K2AgGaH6 (Fm-3m), at 3 GPa
functional: MACE-MPA-0 (machine-learned potential)
volume: 11.7 Å³ per atom

defect chalcopyrite HgAl2Se4 (I-4), -1.5% biaxial strain in the (110) plane
functional: GGA-PBEsol
volume: 24.9 Å³ per atom
lab value: unstrained HgAl2Se4 (I-4): volume 24.99 Å³/atom (diffraction)

In2Ga2SSe3 (P3m1), -2% biaxial strain in the (0001) plane
functional: PBE+D4
volume: 25.2 Å³ per atom

MgZnO2 (magnesium zinc oxide) (R-3m)
functional: GGA-PBE
volume: 9.9 Å³ per atom